First-principles data

According to PET-MAD-S 1.6 (machine-learned potential), rhombohedral tantalum zinc carbide Ta2ZnC (R-3m, rhombohedral) has a G_VRH of 89.58 GPa, an isotropic Young's modulus in the Voigt–Reuss–Hill (VRH) scheme of 228.8 GPa, an elastic tensor component C11 of 333.8 GPa, an elastic tensor component C12 of 103.8 GPa, an elastic tensor component C13 of 111.5 GPa and an elastic tensor component C33 of 235.7 GPa.

According to PET-OMat-S (machine-learned potential), tetragonal TaAgAl2 intermetallic (P4/mmm, tetragonal) has a G_VRH of 28.94 GPa, an isotropic Young's modulus in the Voigt–Reuss–Hill (VRH) scheme of 80.26 GPa, an elastic tensor component C11 of 243.2 GPa, an elastic tensor component C12 of 50.74 GPa, an elastic tensor component C13 of 82.87 GPa and an elastic tensor component C33 of 153.0 GPa.

According to MACE-MPA-0 (machine-learned potential), Rb2SnH6 (P-3m1) has a G_VRH of 7.71 GPa, an isotropic Young's modulus in the Voigt–Reuss–Hill (VRH) scheme of 20.10 GPa, an elastic tensor component C11 of 27.10 GPa, an elastic tensor component C12 of 11.41 GPa, an elastic tensor component C13 of 13.45 GPa and an elastic tensor component C33 of 23.46 GPa.

At the GGA-PBEsol level, Mg4HfSiO8 (F-43m) shows a G_VRH of 70.87 GPa, an isotropic Young's modulus in the Voigt–Reuss–Hill (VRH) scheme of 184.7 GPa, an elastic tensor component C11 of 235.2 GPa, an elastic tensor component C12 of 116.7 GPa and an elastic tensor component C44 of 79.87 GPa.

According to PET-OMAD-S (machine-learned potential), cubic Ca3NF3 (Pm-3m, cubic) has a G_VRH of 61.69 GPa, an isotropic Young's modulus in the Voigt–Reuss–Hill (VRH) scheme of 146.1 GPa, an elastic tensor component C11 of 180.2 GPa, an elastic tensor component C12 of 25.38 GPa, an elastic tensor component C44 of 52.97 GPa and a ν_H of 0.184.

According to rVV10, Sn2W2S3Se5 (Pm) has a G_VRH of 21.35 GPa, an isotropic Young's modulus in the Voigt–Reuss–Hill (VRH) scheme of 53.86 GPa, a highest phonon frequency at q = 0 for the cell used in the calculation of 298.2 1/cm and a ν_H of 0.262.

According to MACE-MPA-0 (machine-learned potential), tetragonal Sc2ZrPd3 intermetallic (P4/mmm, tetragonal) has a G_VRH of 28.73 GPa, an isotropic Young's modulus in the Voigt–Reuss–Hill (VRH) scheme of 79.21 GPa, an elastic tensor component C11 of 128.7 GPa, an elastic tensor component C12 of 86.09 GPa, an elastic tensor component C13 of 103.2 GPa and an elastic tensor component C33 of 149.3 GPa.

According to PET-OMat-S (machine-learned potential), monoclinic AlB3Sb2As2 (Cm, monoclinic) has a G_VRH of 50.71 GPa, an isotropic Young's modulus in the Voigt–Reuss–Hill (VRH) scheme of 127.3 GPa, a highest phonon frequency at q = 0 for the cell used in the calculation of 599.3 1/cm, an enthalpy of mixing ΔH_mix from the Cm end members AlB3As4 and AlB3Sb4 of 77.43 meV atom⁻¹, a ν_H of 0.255 and a Vickers hardness H_V from an empirical formula of 7.657 GPa.

According to GGA-PBEsol, HfGeN2O (I4mm) has a G_VRH of 33.99 GPa, an isotropic Young's modulus in the Voigt–Reuss–Hill (VRH) scheme of 94.77 GPa, an elastic tensor component C11 of 168.8 GPa, an elastic tensor component C12 of 160.9 GPa, an elastic tensor component C13 of 97.42 GPa and an elastic tensor component C33 of 301.7 GPa.

At the PET-MAD-S 1.6+D3(BJ) (machine-learned potential) level, rhombohedral magnesium cadmium zinc sulfide Mg2Cd4ZnS7 (R3m, rhombohedral) shows a G_VRH of 17.85 GPa, an isotropic Young's modulus in the Voigt–Reuss–Hill (VRH) scheme of 48.92 GPa, an elastic tensor component C11 of 90.80 GPa, an elastic tensor component C12 of 49.08 GPa, an elastic tensor component C13 of 44.97 GPa and an elastic tensor component C33 of 105.3 GPa.

At the GGA-PBEsol level, Sc2Ti2O7 (C2/m) shows a G_VRH of 48.89 GPa, an isotropic Young's modulus in the Voigt–Reuss–Hill (VRH) scheme of 131.6 GPa, a highest phonon frequency at q = 0 for the cell used in the calculation of 873.5 1/cm, a ν_H of 0.346, a longitudinal sound speed in the polycrystalline material of 7.737 km/s and a transverse acoustic velocity v_T in polycrystalline form of 3.755 km/s.

At the SevenNet-l3i5 (machine-learned potential) level, YScLu4Ta2O14 (C2/m) shows a G_VRH of 86.00 GPa, an isotropic Young's modulus in the Voigt–Reuss–Hill (VRH) scheme of 220.4 GPa, a highest phonon frequency at q = 0 for the cell used in the calculation of 871.6 1/cm, a ν_H of 0.282, a longitudinal sound speed in the polycrystalline material of 5.794 km/s and a transverse acoustic velocity v_T in polycrystalline form of 3.194 km/s.

At the SevenNet-0 (machine-learned potential) level, orthorhombic lanthanum scandium aluminum nitride LaSc2AlN4 (Pmmm, orthorhombic) (remark: doubtful: the cell is unstable against strain in DFT) shows a G_VRH of 88.51 GPa, an isotropic Young's modulus in the Voigt–Reuss–Hill (VRH) scheme of 231.2 GPa, a ν_H of 0.306, a longitudinal sound speed in the polycrystalline material of 7.784 km/s, a transverse acoustic velocity v_T in polycrystalline form of 4.117 km/s and a Debye temperature derived from elastic moduli of 592.0 K.

According to GGA-PBEsol, orthorhombic indium gallium aluminum arsenide InGa3Al2As6 (Pmm2, orthorhombic) has a G_VRH of 38.41 GPa, an isotropic Young's modulus in the Voigt–Reuss–Hill (VRH) scheme of 96.89 GPa, a ν_H of 0.261, a Vickers hardness H_V from an empirical formula of 5.800 GPa and a longitudinal sound speed in the polycrystalline material of 4.952 km/s.

According to SevenNet-l3i5 (machine-learned potential), tetragonal NaLaOS (P4/nmm, tetragonal) has a G_VRH of 29.62 GPa, an isotropic Young's modulus in the Voigt–Reuss–Hill (VRH) scheme of 76.84 GPa, an elastic tensor component C11 of 122.2 GPa, an elastic tensor component C12 of 39.29 GPa, an elastic tensor component C13 of 36.76 GPa and an elastic tensor component C33 of 100.7 GPa.

At the MACE-MPA-0+D3(BJ) (machine-learned potential) level, monoclinic Ga3InSb2As2 (Pm, monoclinic) shows a G_VRH of 25.97 GPa, an isotropic Young's modulus in the Voigt–Reuss–Hill (VRH) scheme of 67.23 GPa, a highest phonon frequency at q = 0 for the cell used in the calculation of 239.4 1/cm, an enthalpy of mixing ΔH_mix from the Pm end members InGa3Sb4 and InGa3As4 of 20.63 meV atom⁻¹, a ν_H of 0.294 and a Vickers hardness H_V from an empirical formula of 3.922 GPa.

At the PET-MAD-S 1.6 (machine-learned potential) level, Rb4SiCN4 (C2/m) shows a G_VRH of 9.58 GPa, an isotropic Young's modulus in the Voigt–Reuss–Hill (VRH) scheme of 25.32 GPa, a ν_H of 0.322, a longitudinal sound speed in the polycrystalline material of 3.404 km/s, a transverse acoustic velocity v_T in polycrystalline form of 1.744 km/s and a Debye temperature derived from elastic moduli of 204.2 K.

According to PET-OMat-S (machine-learned potential), tetragonal strontium lanthanum rhodium nitride SrLaRh2N2 (P-4m2, tetragonal) has a G_VRH of 43.65 GPa, an isotropic Young's modulus in the Voigt–Reuss–Hill (VRH) scheme of 114.9 GPa, an elastic tensor component C11 of 275.5 GPa, an elastic tensor component C12 of 72.05 GPa, an elastic tensor component C13 of 51.45 GPa and an elastic tensor component C33 of 118.3 GPa.

At the MACE-MPA-0 (machine-learned potential) level, Hf4Sn2Bi5Sb (Fmm2) shows a G_VRH of 32.79 GPa, an isotropic Young's modulus in the Voigt–Reuss–Hill (VRH) scheme of 87.06 GPa, a highest phonon frequency at q = 0 for the cell used in the calculation of 164.7 1/cm, an enthalpy of mixing ΔH_mix from the P-4m2 end members Hf2SnSb3 and Hf2SnBi3 of 12.27 meV atom⁻¹, a ν_H of 0.328 and a longitudinal sound speed in the polycrystalline material of 3.348 km/s.

At the PET-OMAD-S (machine-learned potential) level, monoclinic Ga3AlInPAs4 (Cm, monoclinic) shows a G_VRH of 34.34 GPa, an isotropic Young's modulus in the Voigt–Reuss–Hill (VRH) scheme of 87.49 GPa, a highest phonon frequency at q = 0 for the cell used in the calculation of 401.6 1/cm, an enthalpy of mixing ΔH_mix from the Cm end members InAl4PAs4 and InGa4PAs4 of -1.987 meV atom⁻¹, a ν_H of 0.274 and a Vickers hardness H_V from an empirical formula of 5.186 GPa.

According to PET-OMAD-S (machine-learned potential), rock salt HfN has a G_VRH of 159.6 GPa, an isotropic Young's modulus in the Voigt–Reuss–Hill (VRH) scheme of 398.4 GPa, an elastic tensor component C11 of 582.4 GPa, an elastic tensor component C12 of 104.3 GPa, an elastic tensor component C44 of 121.1 GPa and a ν_H of 0.248. As measured, HfN (Fm-3m) has a shear modulus of 141 GPa (isotropic average), a Young's modulus of 464 GPa (NaCl type), a C11 of 679 GPa (rock salt), a C12 of 119 GPa (rock salt), a C44 of 150 GPa (295 K, neutron scattering) and a Poisson's ratio of 0.25 (cubic).

According to GGA-PBEsol, Cd2HgS2Te (Imm2) has a G_VRH of 14.65 GPa, an isotropic Young's modulus in the Voigt–Reuss–Hill (VRH) scheme of 40.25 GPa, a ν_H of 0.374, a longitudinal sound speed in the polycrystalline material of 3.437 km/s, a transverse acoustic velocity v_T in polycrystalline form of 1.544 km/s and a Debye temperature derived from elastic moduli of 171.2 K.

According to GGA-PBEsol, cubic NiAl7 intermetallic (Fm-3m, cubic) has a G_VRH of 55.70 GPa, an isotropic Young's modulus in the Voigt–Reuss–Hill (VRH) scheme of 141.5 GPa, an elastic tensor component C11 of 201.5 GPa, an elastic tensor component C12 of 53.36 GPa, an elastic tensor component C44 of 45.97 GPa and a ν_H of 0.270.

At the PET-MAD-S 1.6 (machine-learned potential) level, tetragonal francium cesium hydride Fr2CsH3 (I4/mmm, tetragonal) shows a G_VRH of 7.28 GPa, an isotropic Young's modulus in the Voigt–Reuss–Hill (VRH) scheme of 18.27 GPa, an elastic tensor component C11 of 20.21 GPa, an elastic tensor component C12 of 9.40 GPa, an elastic tensor component C13 of 6.68 GPa and an elastic tensor component C33 of 25.50 GPa.

At the MACE-MPA-0 (machine-learned potential) level, tetragonal ScTiCuGa intermetallic (P4mm, tetragonal) (remark: doubtful: it relaxed to a cell whose proportions differ from the given one's by over 8%) shows a G_VRH of 37.34 GPa, an isotropic Young's modulus in the Voigt–Reuss–Hill (VRH) scheme of 98.35 GPa, an elastic tensor component C11 of 132.8 GPa, an elastic tensor component C12 of 52.81 GPa, an elastic tensor component C13 of 83.05 GPa and an elastic tensor component C33 of 102.4 GPa.

According to GGA-PBEsol, monoclinic silver aluminum indium telluride Ag3AlIn2Te6 (C2, monoclinic) has a G_VRH of 14.60 GPa, an isotropic Young's modulus in the Voigt–Reuss–Hill (VRH) scheme of 39.62 GPa, a ν_H of 0.357, a longitudinal sound speed in the polycrystalline material of 3.356 km/s, a transverse acoustic velocity v_T in polycrystalline form of 1.581 km/s and a Debye temperature derived from elastic moduli of 167.1 K.

According to PET-OMAD-S (machine-learned potential), beta-Lu2Si2O7 has a G_VRH of 59.91 GPa, an isotropic Young's modulus in the Voigt–Reuss–Hill (VRH) scheme of 157.4 GPa, a highest phonon frequency at q = 0 for the cell used in the calculation of 1082 1/cm, a ν_H of 0.314, a longitudinal sound speed in the polycrystalline material of 5.995 km/s and a transverse acoustic velocity v_T in polycrystalline form of 3.122 km/s. Experimentally, it has a Young's modulus of 198 GPa (beta (type C), ceramic, 300 K, nanoindentation).

According to PET-MAD-S 1.6+D3(BJ) (machine-learned potential), rhombohedral In7As3Sb4 (R3m, rhombohedral) has a G_VRH of 22.28 GPa, an isotropic Young's modulus in the Voigt–Reuss–Hill (VRH) scheme of 58.09 GPa, an elastic tensor component C11 of 83.55 GPa, an elastic tensor component C12 of 34.26 GPa, an elastic tensor component C13 of 29.37 GPa and an elastic tensor component C33 of 91.31 GPa.

At the MACE-MPA-0 (machine-learned potential) level, monoclinic Co2CuAl3 intermetallic (C2/m, monoclinic) shows a G_VRH of 82.61 GPa, an isotropic Young's modulus in the Voigt–Reuss–Hill (VRH) scheme of 213.1 GPa, a highest phonon frequency at q = 0 for the cell used in the calculation of 349.1 1/cm, a ν_H of 0.289, a longitudinal sound speed in the polycrystalline material of 6.797 km/s and a transverse acoustic velocity v_T in polycrystalline form of 3.700 km/s.

According to EAM (force field), orthorhombic CoAl3 intermetallic (Cmcm, orthorhombic) has a G_VRH of 42.60 GPa, an isotropic Young's modulus in the Voigt–Reuss–Hill (VRH) scheme of 111.3 GPa, a ν_H of 0.306, a longitudinal sound speed in the polycrystalline material of 6.313 km/s, a transverse acoustic velocity v_T in polycrystalline form of 3.337 km/s and a Debye temperature derived from elastic moduli of 448.6 K.

According to PET-OMAD-S (machine-learned potential), trigonal scandium hafnium nitride Sc2Hf3N4 (P-3m1, trigonal) has a G_VRH of 123.2 GPa, an isotropic Young's modulus in the Voigt–Reuss–Hill (VRH) scheme of 305.2 GPa, an elastic tensor component C11 of 378.9 GPa, an elastic tensor component C12 of 91.29 GPa, an elastic tensor component C13 of 113.1 GPa and an elastic tensor component C33 of 359.0 GPa.

At the GGA-PBEsol level, CsAcSeTe (R3m) shows a G_VRH of 15.21 GPa, an isotropic Young's modulus in the Voigt–Reuss–Hill (VRH) scheme of 38.69 GPa, an elastic tensor component C11 of 51.02 GPa, an elastic tensor component C12 of 16.55 GPa and an elastic tensor component C13 of 18.75 GPa.